Relaxed structures from a DFT study of Ag on Ge's site in GeSe2 (I-42d)

They can include metastable forms and reference structures, such as a clean host or a free molecule. Learned potentials proposed many of the starting structures, and made any amorphous part.

A periodic cell (1 Ag, 15 Ge and 32 Se atoms, charge -3), relaxed in HSE06:
48
Lattice="-11.5864 0 0 0 -11.5864 0 -5.7932 -5.7932 9.6418" pbc="T T T"
Ge -11.593 -5.799 0.015
Se -9.928 -9.919 1.2
Se -7.22 -7.277 1.164
Se -10.25 -4.324 1.242
Se -4.364 -4.327 1.173
Se -1.668 -1.592 1.21
Se -7.215 -1.466 1.214
Se -4.378 -10.163 1.256
Se -1.359 -7.244 1.267
Ge -11.376 -8.686 2.377
Ge -5.798 -8.691 2.429
Ge -11.818 -2.873 2.353
Ge -5.798 -2.91 2.422
Se -10.197 -13.068 3.453
Se -12.974 -10.098 3.486
Se -4.306 -7.275 3.58
Se -7.285 -4.318 3.59
Se -4.404 -13.141 3.747
Se -7.205 -10.047 3.742
Se -10.16 -7.181 3.782
Se -13.018 -4.384 3.759
Ge -14.383 -8.709 4.739
Ge -8.799 -2.871 4.731
Ge -8.676 -8.593 4.909
Ge -14.514 -3.003 4.911
Se -7.332 -12.983 5.877
Se -4.265 -10.174 5.897
Se -12.972 -7.219 5.859
Se -10.195 -4.359 5.879
Se -13.073 -13.066 6.046
Se -10.119 -10.106 6.056
Se -7.278 -7.195 6.168
Se -4.309 -4.418 6.177
Ge -14.493 -11.583 7.207
Ge -8.697 -11.598 7.202
Ge -14.472 -6.009 7.274
Ge -8.671 -5.563 7.261
Se -13.027 -16.033 8.387
Se -7.387 -15.698 8.379
Se -15.925 -13.001 8.427
Se -7.234 -10.188 8.395
Se -10.111 -7.124 8.391
Se -10.094 -13.027 8.478
Se -13.061 -10.166 8.457
Se -15.707 -7.453 8.46
Ge -11.584 -11.594 9.633
Ag -17.363 -5.79 9.622
Ge -11.584 -5.8 9.639

A periodic cell (1 Ag, 15 Ge and 32 Se atoms, charge -2, net moment 1 μB), relaxed in HSE06:
48
Lattice="-11.5864 0 0 0 -11.5864 0 -5.7932 -5.7932 9.6418" pbc="T T T"
Ge -5.788 -11.58 0.023
Se -9.979 -9.912 1.086
Se -1.625 -1.641 1.104
Se -7.215 -7.259 1.19
Se -1.383 -7.233 1.233
Se -10.233 -4.355 1.227
Se -4.364 -4.338 1.183
Se -7.199 -1.45 1.249
Se -4.373 -10.156 1.275
Ge -11.435 -8.692 2.335
Ge -11.773 -2.9 2.335
Ge -5.795 -8.681 2.44
Ge -5.782 -2.911 2.433
Se -10.201 -13.073 3.462
Se -12.976 -10.103 3.502
Se -4.306 -7.258 3.593
Se -7.267 -4.322 3.598
Se -4.346 -13.125 3.701
Se -7.239 -10.041 3.716
Se -10.171 -7.207 3.709
Se -13.018 -4.387 3.723
Ge -14.388 -8.691 4.747
Ge -8.788 -2.886 4.729
Ge -8.697 -8.596 4.897
Ge -14.494 -2.993 4.897
Se -7.333 -13.022 5.91
Se -4.256 -10.129 5.943
Se -12.982 -7.222 5.919
Se -10.175 -4.368 5.907
Se -13.064 -13.063 6.042
Se -10.123 -10.114 6.044
Se -7.288 -7.184 6.144
Se -4.293 -4.416 6.165
Ge -14.478 -11.577 7.208
Ge -8.699 -11.598 7.198
Ge -14.454 -5.955 7.309
Ge -8.691 -5.611 7.291
Se -13.007 -15.995 8.408
Se -15.932 -13.001 8.392
Se -13.046 -10.155 8.45
Se -7.229 -10.179 8.371
Se -10.139 -7.147 8.409
Se -7.443 -15.739 8.507
Se -10.112 -13.017 8.46
Se -15.679 -7.405 8.567
Ge -11.587 -11.589 9.635
Ge -5.802 -11.594 9.62
Ag -5.792 -5.797 9.611

A periodic cell (1 Ag, 15 Ge and 32 Se atoms, charge -1, net moment 2 μB), relaxed in HSE06:
48
Lattice="-11.5864 0 0 0 -11.5864 0 -5.7932 -5.7932 9.6418" pbc="T T T"
Ge -5.779 -11.58 0.042
Ge -5.799 -5.799 0.024
Se -10.061 -10.131 1.191
Se -7.213 -7.268 1.228
Se -1.385 -7.271 1.21
Se -10.222 -4.322 1.199
Se -4.374 -4.346 1.227
Se -1.533 -1.441 1.159
Se -4.36 -10.162 1.295
Se -7.205 -1.443 1.254
Ge -11.716 -2.853 2.333
Ge -11.487 -8.733 2.357
Ge -5.785 -8.695 2.465
Ge -5.791 -2.896 2.452
Se -10.169 -13.047 3.488
Se -12.998 -10.122 3.551
Se -10.126 -7.259 3.625
Se -4.312 -7.266 3.63
Se -13.054 -4.329 3.624
Se -7.261 -4.32 3.622
Se -4.356 -13.089 3.7
Se -7.23 -10.088 3.712
Ge -8.797 -2.904 4.748
Ge -14.392 -8.684 4.791
Ge -8.688 -8.643 4.879
Ge -14.49 -2.947 4.879
Se -12.932 -7.2 5.891
Se -10.238 -4.395 5.856
Se -13.043 -13.061 6.048
Se -7.357 -13.08 5.992
Se -10.133 -10.121 6.045
Se -4.257 -10.117 6
Se -7.31 -7.173 6.106
Se -4.27 -4.414 6.123
Ge -14.468 -11.593 7.228
Ge -8.72 -11.596 7.228
Ge -8.768 -5.652 7.228
Ge -14.378 -5.899 7.257
Se -12.976 -15.965 8.43
Se -15.94 -13.012 8.408
Se -7.237 -10.178 8.394
Se -10.131 -7.175 8.447
Se -7.548 -15.741 8.477
Se -10.127 -13.02 8.485
Se -13.05 -10.168 8.475
Se -15.594 -7.35 8.55
Ag -5.808 -5.763 9.301
Ge -5.801 -11.594 9.628

A periodic cell (1 Ag, 15 Ge and 32 Se atoms, charge +1, net moment 2 μB), relaxed in HSE06:
48
Lattice="-11.5864 0 0 0 -11.5864 0 -5.7932 -5.7932 9.6418" pbc="T T T"
Ge -5.797 -11.561 0.061
Ge -11.583 -5.781 0.135
Ge -5.788 -5.81 0.205
Se -10.756 -10.799 1.07
Se -0.928 -0.8 1.133
Se -1.412 -7.343 1.225
Se -10.173 -4.229 1.24
Se -4.359 -10.153 1.28
Se -7.225 -1.421 1.256
Se -7.226 -7.299 1.359
Se -4.372 -4.314 1.365
Ge -11.703 -8.994 2.355
Ge -11.491 -2.6 2.371
Ge -5.77 -8.744 2.539
Ge -5.807 -2.818 2.512
Se -10.084 -7.626 3.366
Se -13.088 -3.994 3.38
Se -9.99 -12.904 3.659
Se -4.427 -12.924 3.742
Se -13.2 -10.239 3.678
Se -4.357 -7.244 3.696
Se -7.222 -4.293 3.691
Se -7.096 -10.243 3.81
Ge -14.487 -14.341 4.837
Ge -8.701 -8.867 4.831
Ge -14.345 -8.559 4.825
Ge -8.811 -2.963 4.814
Se -12.739 -7.055 5.646
Se -10.451 -4.379 5.709
Se -7.51 -7.084 5.866
Se -4.157 -4.404 5.987
Se -13.061 -12.945 6.106
Se -10.113 -10.249 6.125
Se -7.383 -13.347 6.328
Se -4.175 -9.802 6.331
Ge -14.184 -5.85 7.055
Ge -9.017 -5.655 7.055
Ge -8.718 -11.651 7.415
Ge -14.432 -11.519 7.396
Ag -5.907 -6.14 8.012
Se -7.576 -15.767 8.178
Se -15.379 -7.492 8.238
Se -13.055 -15.957 8.498
Se -15.923 -12.956 8.522
Se -7.23 -10.182 8.516
Se -10.112 -7.156 8.497
Se -12.956 -10.152 8.609
Se -10.143 -13.041 8.656

A periodic cell (1 Ag, 15 Ge and 32 Se atoms, charge -3), relaxed in HSE06 with forces of up to 0.10 eV/Å left:
48
Lattice="-11.5864 0 0 0 -11.5864 0 -5.7932 -5.7932 9.6418" pbc="T T T"
Ge -5.795 -11.563 0.173
Ge -11.585 -5.814 0.175
Se -10.739 -10.792 1.058
Se -7.153 -7.293 1.238
Se -4.426 -4.334 1.187
Se -0.842 -0.846 1.152
Se -1.418 -7.33 1.311
Se -10.136 -4.279 1.272
Se -7.261 -1.431 1.335
Se -4.326 -10.151 1.378
Ge -11.744 -9.048 2.44
Ge -11.387 -2.589 2.426
Ge -5.852 -2.932 2.505
Ge -5.72 -8.658 2.575
Se -13.1 -3.994 3.236
Se -10.059 -7.604 3.262
Se -4.39 -12.995 3.577
Se -7.194 -10.185 3.637
Se -9.938 -12.997 3.787
Se -13.191 -10.126 3.835
Se -7.182 -4.288 3.833
Se -4.406 -7.274 3.878
Ge -2.855 -14.349 4.742
Ge -8.725 -8.81 4.782
Ge -8.731 -14.568 5.252
Ge -14.466 -8.562 5.415
Se -12.467 -6.752 5.622
Se -10.642 -4.737 5.588
Se -7.134 -12.767 5.993
Se -4.516 -10.477 6.002
Se -7.537 -7.191 6.008
Se -4.042 -4.372 5.974
Se -13.047 -13.036 6.11
Se -10.128 -10.146 6.13
Ge -9.152 -5.777 7.098
Ge -13.988 -5.738 7.077
Ge -14.609 -11.686 7.296
Ge -8.595 -11.524 7.311
Ag -5.79 -5.711 7.919
Se -15.413 -7.309 7.988
Se -7.811 -15.798 8.095
Se -10.069 -13.012 8.446
Se -13.102 -10.225 8.435
Se -12.981 -15.865 8.647
Se -10.224 -7.252 8.614
Se -15.915 -13.094 8.699
Se -7.253 -10.127 8.681
Ge -11.59 -11.616 9.627

The host's own cell (GeSe2), relaxed in DD-RSH-CAM with the lattice held:
{"group": "I-42d", "cell": {"a": 5.793, "c": 9.642}, "sites": [["Ge", "4a", 0, 0, 0], ["Se", "8d", 0.245, 0.75, 0.125]]}

A periodic cell (1 Ag, 15 Ge and 32 Se atoms, charge +3), relaxed in DD-RSH-CAM:
48
Lattice="-11.5864 0 0 0 -11.5864 0 -5.7932 -5.7932 9.6418" pbc="T T T"
Ge -5.81 -11.58 0.069
Ge -11.586 -5.796 0.183
Ge -5.797 -5.79 0.233
Se -10.741 -10.853 1.04
Se -0.927 -0.821 1.112
Se -4.357 -10.183 1.268
Se -1.382 -7.385 1.255
Se -4.37 -4.272 1.349
Se -10.201 -4.244 1.288
Se -7.258 -1.409 1.261
Se -7.228 -7.313 1.352
Ge -11.662 -9.04 2.354
Ge -11.522 -2.6 2.386
Ge -5.721 -8.714 2.511
Ge -5.857 -2.837 2.499
Se -10.034 -7.702 3.4
Se -13.151 -3.931 3.434
Se -4.305 -7.15 3.584
Se -7.224 -4.409 3.617
Se -9.961 -12.943 3.659
Se -13.226 -10.262 3.653
Se -4.596 -12.938 3.852
Se -6.928 -10.188 3.919
Ge -14.267 -8.438 4.665
Ge -8.876 -3.14 4.674
Ge -2.972 -14.277 4.883
Ge -8.626 -8.894 4.89
Se -12.623 -7.074 5.594
Se -10.539 -4.457 5.621
Se -7.477 -7.061 5.931
Se -4.148 -4.499 5.936
Se -13.159 -12.811 6.104
Se -10.022 -10.393 6.083
Se -7.426 -13.758 6.498
Se -4.13 -9.379 6.486
Ge -14.11 -5.901 6.947
Ge -9.072 -5.648 6.983
Ge -8.731 -11.748 7.509
Ge -14.431 -11.403 7.503
Ag -5.799 -5.81 7.989
Se -7.761 -15.474 8.098
Se -15.389 -7.66 8.094
Se -13.157 -16.041 8.517
Se -15.919 -12.901 8.506
Se -7.227 -10.251 8.501
Se -10.019 -7.108 8.539
Se -12.901 -10.069 8.648
Se -10.211 -13.091 8.702

A periodic cell (1 Ag, 15 Ge and 32 Se atoms, charge +2, net moment 1 μB), relaxed in DD-RSH-CAM with forces of up to 0.11 eV/Å left:
48
Lattice="-11.5864 0 0 0 -11.5864 0 -5.7932 -5.7932 9.6418" pbc="T T T"
Ge -5.835 -11.585 0.04
Ge -11.583 -5.728 0.18
Ge -5.755 -5.829 0.258
Se -10.718 -10.812 1.026
Se -0.893 -0.795 1.115
Se -4.396 -10.142 1.208
Se -1.373 -7.355 1.214
Se -10.155 -4.225 1.312
Se -7.254 -1.407 1.274
Se -7.248 -7.287 1.378
Se -4.379 -4.284 1.398
Ge -11.657 -9.016 2.31
Ge -11.467 -2.578 2.421
Ge -5.785 -8.756 2.512
Ge -5.846 -2.811 2.532
Se -10.055 -7.678 3.378
Se -13.086 -3.946 3.424
Se -13.221 -10.238 3.61
Se -4.364 -7.195 3.6
Se -9.996 -12.854 3.704
Se -4.455 -12.905 3.749
Se -7.263 -4.263 3.723
Se -7.001 -10.246 3.893
Ge -14.257 -8.428 4.633
Ge -8.807 -14.488 4.874
Ge -2.935 -14.309 4.854
Ge -8.673 -8.909 4.86
Se -12.661 -6.979 5.522
Se -7.541 -7.041 5.813
Se -10.445 -4.298 5.805
Se -4.205 -4.412 5.957
Se -13.114 -12.856 6.102
Se -10.093 -10.253 6.166
Se -7.353 -13.333 6.385
Se -4.063 -9.452 6.459
Ge -14.174 -5.859 6.906
Ge -9.008 -5.622 7.088
Ge -8.7 -11.652 7.46
Ge -14.379 -11.451 7.499
Se -15.277 -7.74 8.068
Ag -6.097 -6.708 8.074
Se -7.418 -15.879 8.168
Se -13.223 -16.053 8.524
Se -15.95 -12.867 8.488
Se -10.158 -7.158 8.453
Se -7.259 -10.149 8.589
Se -10.124 -13.048 8.694
Se -12.873 -10.114 8.674

A periodic cell (1 Ag, 15 Ge and 32 Se atoms, charge +1), relaxed in DD-RSH-CAM with forces of up to 0.15 eV/Å left:
48
Lattice="-11.5864 0 0 0 -11.5864 0 -5.7932 -5.7932 9.6418" pbc="T T T"
Ge -11.638 -5.733 0.148
Ge -5.833 -0.046 0.055
Ge -5.746 -5.831 0.2
Se -10.689 -10.901 1.141
Se -1.406 -7.42 1.125
Se -0.873 -0.87 1.137
Se -4.409 -10.13 1.182
Se -7.251 -7.266 1.325
Se -10.203 -4.29 1.342
Se -7.274 -1.415 1.322
Se -4.398 -4.298 1.384
Ge -11.681 -9.042 2.275
Ge -5.828 -8.765 2.476
Ge -11.479 -2.607 2.47
Ge -5.866 -2.847 2.554
Se -10.09 -7.666 3.313
Se -13.07 -4.002 3.489
Se -13.264 -10.244 3.585
Se -4.405 -7.195 3.565
Se -9.962 -12.939 3.735
Se -4.428 -12.934 3.715
Se -7.072 -10.256 3.822
Se -7.224 -4.293 3.804
Ge -14.296 -8.427 4.597
Ge -8.707 -8.875 4.816
Ge -2.936 -14.336 4.859
Ge -8.75 -14.498 4.981
Se -12.673 -7.01 5.492
Se -7.534 -7.133 5.88
Se -10.365 -4.338 5.899
Se -4.205 -4.436 5.991
Se -13.13 -12.849 6.09
Se -10.164 -10.161 6.135
Se -7.325 -13.046 6.192
Se -4.086 -9.434 6.457
Ge -14.155 -5.885 6.909
Ge -8.951 -5.706 7.208
Ge -8.729 -11.573 7.37
Ge -14.403 -11.446 7.486
Ag -5.782 -6.291 7.976
Se -15.261 -7.758 8.092
Se -7.47 -16.008 8.344
Se -15.991 -12.855 8.444
Se -10.294 -7.256 8.41
Se -13.239 -16.099 8.551
Se -10.115 -13.019 8.605
Se -12.887 -10.102 8.649
Se -7.295 -10.112 8.584

A periodic cell (1 Ag, 15 Ge and 32 Se atoms, net moment 1 μB), relaxed in DD-RSH-CAM:
48
Lattice="-11.5864 0 0 0 -11.5864 0 -5.7932 -5.7932 9.6418" pbc="T T T"
Ge -5.787 -11.589 0.065
Ge -11.62 -5.759 0.112
Ge -5.765 -5.812 0.159
Se -0.905 -0.819 1.14
Se -10.731 -10.837 1.151
Se -1.429 -7.37 1.161
Se -4.369 -10.128 1.258
Se -7.216 -7.28 1.312
Se -10.212 -4.247 1.265
Se -7.213 -1.413 1.312
Se -4.378 -4.326 1.361
Ge -11.717 -8.995 2.323
Ge -11.498 -2.591 2.42
Ge -5.809 -8.752 2.516
Ge -5.809 -2.848 2.539
Se -10.113 -7.608 3.322
Se -13.059 -4.02 3.443
Se -4.389 -12.951 3.724
Se -9.957 -12.935 3.679
Se -7.164 -10.253 3.744
Se -13.222 -10.222 3.658
Se -4.402 -7.247 3.682
Se -7.205 -4.287 3.763
Ge -8.739 -8.851 4.789
Ge -14.375 -8.549 4.8
Ge -8.75 -14.504 4.922
Ge -14.483 -14.369 4.859
Se -12.77 -7.032 5.595
Se -7.544 -7.114 5.844
Se -10.368 -4.346 5.831
Se -7.344 -13.045 6.142
Se -13.07 -12.94 6.11
Se -10.176 -10.155 6.12
Se -4.163 -4.397 6.05
Se -4.176 -9.798 6.324
Ge -14.172 -5.855 7.074
Ge -8.96 -5.686 7.177
Ge -8.735 -11.576 7.338
Ge -14.434 -11.503 7.395
Ag -5.85 -6.303 7.915
Se -7.492 -15.974 8.309
Se -15.276 -7.536 8.289
Se -10.246 -7.232 8.437
Se -13.055 -15.967 8.524
Se -15.94 -12.926 8.507
Se -7.269 -10.136 8.53
Se -10.115 -13.014 8.588
Se -12.949 -10.136 8.6

A periodic cell (1 Ag, 15 Ge and 32 Se atoms, charge -1), relaxed in DD-RSH-CAM:
48
Lattice="-11.5864 0 0 0 -11.5864 0 -5.7932 -5.7932 9.6418" pbc="T T T"
Ge -5.782 -11.579 0.077
Ge -11.582 -5.794 0.093
Ge -5.8 -5.813 0.122
Se -10.72 -10.799 1.201
Se -1.407 -7.344 1.212
Se -10.165 -4.229 1.176
Se -0.899 -0.779 1.178
Se -4.376 -10.145 1.33
Se -7.23 -7.274 1.313
Se -4.373 -4.354 1.308
Se -7.215 -1.448 1.275
Ge -11.47 -2.604 2.348
Ge -11.706 -8.967 2.401
Ge -5.83 -8.747 2.536
Ge -5.771 -2.85 2.494
Se -10.106 -7.551 3.385
Se -13.04 -4.03 3.356
Se -9.945 -12.984 3.658
Se -4.355 -12.958 3.668
Se -13.213 -10.18 3.714
Se -7.244 -10.224 3.722
Se -7.153 -4.294 3.737
Se -4.433 -7.289 3.754
Ge -14.426 -14.365 4.798
Ge -8.737 -8.797 4.847
Ge -14.47 -8.626 4.944
Ge -8.731 -2.967 4.892
Se -12.825 -7.136 5.716
Se -10.328 -4.477 5.7
Se -7.464 -7.194 6.015
Se -4.084 -4.392 5.977
Se -7.343 -13.059 6.098
Se -12.99 -13.015 6.095
Se -10.183 -10.158 6.128
Se -4.279 -10.145 6.133
Ge -14.171 -5.837 7.163
Ge -8.953 -5.718 7.192
Ge -14.445 -11.598 7.31
Ge -8.739 -11.606 7.316
Ag -5.765 -5.666 7.985
Se -15.458 -7.287 8.33
Se -7.766 -15.807 8.412
Se -12.893 -15.905 8.453
Se -15.917 -13.001 8.521
Se -13.026 -10.182 8.549
Se -7.249 -10.196 8.502
Se -10.239 -7.245 8.468
Se -10.128 -13.029 8.579

A periodic cell (1 Ag, 15 Ge and 32 Se atoms, charge -3), relaxed in DD-RSH-CAM:
48
Lattice="-11.5864 0 0 0 -11.5864 0 -5.7932 -5.7932 9.6418" pbc="T T T"
Ge -0.008 -5.797 0.004
Se -9.922 -9.906 1.218
Se -7.208 -7.278 1.164
Se -10.264 -4.328 1.244
Se -4.375 -4.326 1.173
Se -1.674 -1.613 1.22
Se -7.201 -1.463 1.214
Se -4.396 -10.164 1.26
Se -1.346 -7.241 1.264
Ge -11.378 -8.682 2.386
Ge -5.798 -8.687 2.441
Ge -11.818 -2.878 2.364
Ge -5.8 -2.91 2.428
Se -10.204 -13.07 3.46
Se -12.968 -10.103 3.488
Se -4.304 -7.269 3.585
Se -7.284 -4.32 3.59
Se -7.204 -10.048 3.744
Se -4.405 -13.147 3.75
Se -10.162 -7.178 3.783
Se -13.016 -4.386 3.764
Ge -14.381 -8.71 4.73
Ge -8.798 -2.873 4.724
Ge -8.675 -8.589 4.899
Ge -14.511 -3.003 4.909
Se -7.348 -12.979 5.875
Se -4.251 -10.173 5.896
Se -12.982 -7.219 5.855
Se -10.189 -4.358 5.873
Se -13.077 -13.068 6.047
Se -10.103 -10.104 6.053
Se -7.29 -7.19 6.165
Se -4.3 -4.423 6.169
Ge -14.49 -11.584 7.209
Ge -8.697 -11.597 7.21
Ge -14.466 -6.006 7.275
Ge -8.68 -5.564 7.263
Se -13.027 -16.031 8.388
Se -7.406 -15.691 8.371
Se -15.926 -12.999 8.421
Se -7.234 -10.183 8.393
Se -15.691 -7.461 8.447
Se -10.11 -7.129 8.392
Se -10.097 -13.027 8.476
Se -13.06 -10.169 8.457
Ge -11.583 -11.594 9.629
Ag -17.364 -5.789 9.622
Ge -11.582 -5.8 9.631

A periodic cell (1 Ag, 15 Ge and 32 Se atoms, charge -2, net moment 1 μB), relaxed in DD-RSH-CAM:
48
Lattice="-11.5864 0 0 0 -11.5864 0 -5.7932 -5.7932 9.6418" pbc="T T T"
Ge -5.784 -11.584 0.022
Se -9.972 -9.9 1.105
Se -1.634 -1.661 1.115
Se -7.207 -7.259 1.188
Se -1.378 -7.228 1.227
Se -10.237 -4.359 1.228
Se -4.375 -4.335 1.187
Se -7.194 -1.446 1.25
Se -4.383 -10.155 1.278
Ge -11.438 -8.681 2.339
Ge -11.772 -2.909 2.341
Ge -5.796 -8.679 2.446
Ge -5.783 -2.907 2.437
Se -10.205 -13.084 3.468
Se -12.971 -10.1 3.502
Se -4.306 -7.261 3.599
Se -7.265 -4.321 3.598
Se -4.341 -13.131 3.704
Se -7.24 -10.042 3.714
Se -10.175 -7.203 3.715
Se -13.015 -4.394 3.727
Ge -14.384 -8.69 4.745
Ge -8.787 -2.89 4.729
Ge -8.696 -8.594 4.89
Ge -14.488 -2.996 4.896
Se -7.344 -13.023 5.913
Se -4.25 -10.124 5.943
Se -12.982 -7.221 5.916
Se -10.178 -4.368 5.9
Se -13.07 -13.063 6.044
Se -10.116 -10.112 6.038
Se -7.302 -7.178 6.144
Se -4.287 -4.418 6.16
Ge -14.479 -11.575 7.208
Ge -8.701 -11.595 7.2
Ge -14.445 -5.951 7.304
Ge -8.703 -5.61 7.29
Se -13.002 -15.999 8.412
Se -15.933 -12.999 8.386
Se -7.23 -10.18 8.37
Se -10.138 -7.151 8.409
Se -7.46 -15.729 8.496
Se -10.113 -13.017 8.456
Se -13.048 -10.16 8.45
Se -15.66 -7.41 8.555
Ge -11.584 -11.588 9.633
Ge -5.799 -11.592 9.614
Ag -5.794 -5.797 9.611

A periodic cell (1 Ag, 15 Ge and 32 Se atoms, charge -1, net moment 2 μB), relaxed in DD-RSH-CAM with forces of up to 0.11 eV/Å left:
48
Lattice="-11.5864 0 0 0 -11.5864 0 -5.7932 -5.7932 9.6418" pbc="T T T"
Ge -5.776 -11.578 0.046
Ge -5.799 -5.8 0.025
Se -10.068 -10.139 1.209
Se -7.21 -7.269 1.225
Se -1.39 -7.276 1.209
Se -10.231 -4.322 1.196
Se -4.384 -4.342 1.227
Se -1.527 -1.441 1.169
Se -4.371 -10.158 1.307
Se -7.193 -1.443 1.259
Ge -11.71 -2.849 2.336
Ge -11.491 -8.732 2.357
Ge -5.79 -8.69 2.474
Ge -5.789 -2.896 2.461
Se -10.168 -13.051 3.498
Se -13 -10.115 3.55
Se -10.124 -7.266 3.619
Se -4.312 -7.272 3.64
Se -13.054 -4.321 3.617
Se -7.258 -4.318 3.629
Se -4.354 -13.091 3.707
Se -7.229 -10.088 3.718
Ge -14.39 -8.684 4.797
Ge -8.796 -2.906 4.753
Ge -8.685 -8.639 4.879
Ge -14.49 -2.951 4.88
Se -10.242 -4.395 5.849
Se -12.933 -7.201 5.894
Se -13.046 -13.06 6.04
Se -7.36 -13.075 5.99
Se -10.125 -10.121 6.039
Se -4.257 -10.115 6.005
Se -7.311 -7.17 6.106
Se -4.276 -4.415 6.119
Ge -14.463 -11.589 7.222
Ge -8.722 -11.597 7.228
Ge -8.778 -5.654 7.223
Ge -14.373 -5.888 7.251
Se -12.967 -15.97 8.429
Se -15.937 -12.998 8.402
Se -7.237 -10.19 8.398
Se -10.137 -7.172 8.444
Se -7.563 -15.743 8.463
Se -10.128 -13.017 8.485
Se -13.05 -10.172 8.478
Se -15.573 -7.355 8.532
Ag -5.804 -5.766 9.261
Ge -5.803 -11.6 9.633

A periodic cell (1 Ag, 15 Ge and 32 Se atoms, charge +1, net moment 2 μB), relaxed in DD-RSH-CAM:
48
Lattice="-11.5864 0 0 0 -11.5864 0 -5.7932 -5.7932 9.6418" pbc="T T T"
Ge -5.797 -11.564 0.07
Ge -11.586 -5.782 0.136
Ge -5.789 -5.805 0.212
Se -10.755 -10.8 1.077
Se -0.917 -0.8 1.135
Se -1.415 -7.347 1.22
Se -10.177 -4.229 1.238
Se -4.362 -10.156 1.291
Se -7.225 -1.42 1.266
Se -7.226 -7.301 1.355
Se -4.36 -4.316 1.364
Ge -11.707 -8.995 2.354
Ge -11.489 -2.599 2.375
Ge -5.774 -8.742 2.541
Ge -5.803 -2.824 2.509
Se -10.087 -7.631 3.365
Se -13.091 -3.984 3.386
Se -9.979 -12.905 3.653
Se -4.439 -12.922 3.745
Se -13.204 -10.238 3.678
Se -4.357 -7.246 3.694
Se -7.221 -4.295 3.686
Se -7.093 -10.246 3.812
Ge -2.907 -14.332 4.838
Ge -8.699 -8.867 4.827
Ge -14.344 -8.556 4.825
Ge -8.814 -2.972 4.809
Se -12.736 -7.051 5.637
Se -10.456 -4.389 5.697
Se -7.513 -7.079 5.854
Se -4.143 -4.407 5.991
Se -13.061 -12.945 6.107
Se -10.105 -10.253 6.12
Se -7.394 -13.357 6.328
Se -4.171 -9.796 6.333
Ge -9.022 -5.655 7.05
Ge -14.174 -5.854 7.059
Ge -8.721 -11.657 7.417
Ge -14.431 -11.514 7.394
Ag -5.907 -6.135 7.993
Se -7.611 -15.756 8.189
Se -15.36 -7.489 8.254
Se -13.037 -15.957 8.49
Se -15.918 -12.947 8.525
Se -7.233 -10.189 8.513
Se -10.12 -7.149 8.492
Se -12.957 -10.154 8.614
Se -10.148 -13.037 8.663

A periodic cell (1 Ag, 15 Ge and 32 Se atoms, charge -3), relaxed in DD-RSH-CAM:
48
Lattice="-11.5864 0 0 0 -11.5864 0 -5.7932 -5.7932 9.6418" pbc="T T T"
Ge -5.793 -11.562 0.175
Ge -11.587 -5.815 0.177
Se -10.746 -10.79 1.062
Se -0.833 -0.847 1.144
Se -7.151 -7.293 1.247
Se -4.434 -4.335 1.193
Se -1.422 -7.333 1.304
Se -10.136 -4.277 1.264
Se -7.263 -1.429 1.329
Se -4.324 -10.155 1.381
Ge -11.751 -9.046 2.436
Ge -11.381 -2.587 2.419
Ge -5.857 -2.927 2.501
Ge -5.714 -8.659 2.572
Se -13.097 -3.976 3.233
Se -10.062 -7.618 3.262
Se -4.389 -13.004 3.577
Se -7.194 -10.174 3.64
Se -9.932 -13.009 3.788
Se -13.193 -10.12 3.834
Se -7.173 -4.29 3.832
Se -4.407 -7.273 3.873
Ge -2.852 -14.346 4.746
Ge -8.727 -8.811 4.787
Ge -8.723 -14.574 5.249
Ge -14.471 -8.562 5.412
Se -12.471 -6.75 5.615
Se -10.64 -4.731 5.582
Se -7.144 -12.769 5.995
Se -4.507 -10.477 6.007
Se -7.548 -7.189 6.008
Se -4.031 -4.374 5.968
Se -13.049 -13.042 6.121
Se -10.127 -10.141 6.137
Ge -9.16 -5.775 7.099
Ge -13.985 -5.743 7.077
Ge -14.606 -11.684 7.298
Ge -8.599 -11.526 7.311
Ag -5.786 -5.708 7.917
Se -15.396 -7.315 7.994
Se -7.827 -15.8 8.098
Se -10.076 -13.003 8.449
Se -13.1 -10.228 8.441
Se -12.978 -15.87 8.645
Se -10.227 -7.251 8.614
Se -15.915 -13.087 8.698
Se -7.252 -10.134 8.675
Ge -11.594 -11.616 9.635

A periodic cell (1 Ag, 15 Ge and 32 Se atoms, charge +1), relaxed in HSE06 with forces of up to 0.12 eV/Å left:
48
Lattice="-11.5864 0 0 0 -11.5864 0 -5.7932 -5.7932 9.6418" pbc="T T T"
Ge -5.837 -0.044 0.054
Ge -5.748 -5.83 0.211
Ge -11.642 -5.73 0.157
Se -10.679 -10.896 1.137
Se -1.416 -7.422 1.129
Se -0.879 -0.862 1.128
Se -4.402 -10.13 1.172
Se -7.263 -7.273 1.322
Se -10.19 -4.295 1.349
Se -7.283 -1.416 1.319
Se -4.385 -4.293 1.382
Ge -11.677 -9.039 2.28
Ge -5.821 -8.763 2.471
Ge -5.866 -2.846 2.55
Ge -11.48 -2.604 2.463
Se -10.089 -7.656 3.317
Se -13.07 -4 3.491
Se -13.26 -10.246 3.59
Se -4.406 -7.19 3.57
Se -9.968 -12.927 3.734
Se -4.428 -12.93 3.709
Se -7.068 -10.253 3.819
Se -7.224 -4.29 3.81
Ge -14.297 -8.425 4.602
Ge -8.711 -8.88 4.816
Ge -2.939 -14.333 4.862
Ge -8.753 -14.49 4.981
Se -12.674 -7.007 5.503
Se -7.527 -7.131 5.87
Se -10.367 -4.329 5.911
Se -4.219 -4.423 6.004
Se -13.118 -12.847 6.089
Se -10.174 -10.168 6.135
Se -7.319 -13.049 6.201
Se -4.09 -9.45 6.45
Ge -14.167 -5.876 6.913
Ge -8.946 -5.708 7.202
Ge -8.731 -11.572 7.374
Ge -14.403 -11.45 7.483
Ag -5.798 -6.36 7.971
Se -15.278 -7.759 8.074
Se -7.421 -16.033 8.319
Se -10.29 -7.254 8.412
Se -13.235 -16.084 8.547
Se -15.992 -12.853 8.452
Se -10.12 -13.02 8.611
Se -7.295 -10.104 8.585
Se -12.892 -10.104 8.652
